Calculated properties

Formula & Symmetry & System & experiment & Method & Remark & Result \\
\hline
zircon-type ScVO$_{4}$ & - & at 2 GPa & ScVO4 (I41/amd) at ambient pressure: highest zone-centre phonon = 914.2 cm⁻¹ (powder, Raman) & DFT (r2SCAN) & without LO-TO splitting & ω$_{max}$(Γ) 950 cm⁻¹ \\
Sc2S & P4/nmm & - & - & HISS & - & frequency of the lowest Γ-point optical mode (negative values denote imaginary frequencies) 116.1 cm⁻¹ \\
ReAlSi & P4/nmm & - & - & r2SCAN-L & - & formation energy -0.45 eV/atom \\
SrCu$_{2}$SiS$_{4}$ & I$\bar{4}$2m, no. 121 & +1.2% isotropic strain within the (001) plane & - & SevenNet-0 (machine-learned potential) & - & E$_{strained}$ − E$_{unstrained}$ 1.187 meV/atom; average in-plane stress (tensile positive) 0.817 GPa \\